According to PBE, NbW4 [C2/m] has a density of 16.71 g/cm³, a mean distance to the nearest neighbour of 2.751 Å, a lattice constant a of 13.22 Å, a lattice constant b of 4.532 Å, a lattice constant c of 2.774 Å and a β of the conventional cell of 98.04 °.

According to revPBE, trigonal SnSi₂CGe₂ [#156] has a volume of 20.4 Å³/atom.

At the MACE-MPA-0 (machine-learned potential) level, orthorhombic TaTiC₂ [#59] (uniaxially strained by +0.8% along [100]) shows a volume of 10.7 Å³/atom.

According to PBEsol, a sheet of ZnCl2 has a calculated band gap of 4.39 eV.

According to PET-MAD-S 1.6 (machine-learned potential), tetragonal HfAl₂PbO₆ [#121] has a volume of 10.3 Å³/atom.

At the PBE+U level, monoclinic V₆Rb₂O₁₃ [#12] shows a formation energy of -2.44 eV/atom.

According to LAK, tetragonal Co₂Fe₂N [#123] (10 GPa) has a magnetic moment of 1.80 μB/atom.

According to PBE, Pt2Si [I4/mmm] has a lowest optical phonon at the zone centre (negative if imaginary) of 132.8 cm⁻¹.

At the PBEsol level, orthorhombic zinc orthostannate (Zn₂SnO₄) [#55] (with the lattice vectors of Cd₂SnO₄) (remark: doubtful) shows a density of states within about 0.4 eV of the Fermi level of 0.028 states/eV per atom.

At the mBJ level, stannite-type copper magnesium tin selenide shows a calculated smallest direct gap of 0.462 eV.

At the PBEsol level, γ-TaNO (uniaxially strained by +1.6% along [001]) (remark: doubtful) shows a hole mass (harmonic mean over directions) of 1.077 m_e.

According to GFN1-xTB (tight binding), InGaPAs [R3m] (+0.75% uniaxial strain along [0001]) (remark: without LO-TO splitting) has a highest zone-center phonon of 314 cm-1.

At the PBEsol level, trigonal NiCoIrSi₆ [#156] shows a calculated band gap of 0.00 eV.

At the LDA level, trigonal Ge₂Ga₂Se₅ [#164] shows a density of states within about 0.2 eV of the Fermi level of 0.202 states/eV per atom.

According to PBE, monoclinic In₃PAsBi [#6] ((001) plane strained biaxially by +1.6%) has a longest distance from Bi to its first shell of neighbours of 2.915 Å and a strain normal to the (001) plane of -0.939 %.

According to LDA, hexagonal Li₃Ag [#194] (remark: doubtful: it includes the strain energy of another functional's geometry) has a formation energy of -0.13 eV/atom.

According to PBE, tetragonal In₂Sc₅N₇ [#139] ((110) plane strained biaxially by +1%) has a volume of 12.2 Å³/atom.

At the PET-OMat-S (machine-learned potential) level, tetragonal ZnPdMg₂ [#123] (uniaxially strained by -2% along [110]) shows a lowest optical phonon at the zone centre (negative if imaginary) of 99.52 cm⁻¹.

According to PBE, tetragonal lead titanium oxide [#99] has a lowest optical phonon at the zone centre (negative if imaginary) of 93.65 cm⁻¹.

At the PBEsol level, hexagonal AlB₂N₃ [#194] (6 GPa) shows a calculated smallest direct gap of 1.786 eV.

At the PBEsol level, tetragonal SnHfSrBaO₆ [#82] (remark: doubtful: it includes the strain energy of another functional's geometry) shows a formation energy of -2.86 eV/atom.

According to HSE06@PBE, trigonal AlGaInP₃ [#156] has a calculated band gap of 1.77 eV.

At the CHGNet 0.3.0 (machine-learned potential) level, orthorhombic digold trioxide (Au₂O₃) [#43] (uniaxially strained by +1.6% along [001]) shows a volume of 14.3 Å³/atom. As measured, unstrained Au2O3 (Fdd2) has a volume of 12.95 Å³/atom (diffraction).

At the r2SCAN+D3(BJ) level, SmAuSn [P63mc] shows a magnetic moment of 1.83 μB/atom.